First-principles data

[PBEsol+SOC] α-MnMoO4-type VCrO4 in C2/m, no. 12: magnetic moment per atom = 0.5 μB per atom
[mBEEF] trigonal NiCo6Ge2Si2 in P3m1, no. 156: magnetic moment per atom = 0.6 μB per atom
[optB88-vdW] hexagonal Fe3GeTe2 in P63/mmc, no. 194: magnetic moment per atom = 1.0 μB per atom; vs measured: saturation moment per atom 0.7391 μB (2 K, vibrating-sample magnetometry)
[DFT-PBEsol] tetragonal ZnIr2Fe in P4/mmm, no. 123, +3% biaxial strain in the (001) plane: magnetic moment per atom = 0.0 μB per atom
[PBEsol+SOC] La2Ni4CoSi3 in P-4m2: magnetic moment per atom = 0.2 μB per atom
[DFT-PBEsol] LaErAg2Si2 in P-3m1: magnetic moment per atom = 0.4 μB per atom
[MVS] tetragonal Co10Cu2MoW3 in P4/mmm, no. 123: magnetic moment per atom = 0.4 μB per atom
[SCAN] orthorhombic CoCdF5 in Immm, no. 71, spins alternating (110) planes: magnetic moment per atom = 0.0 μB per atom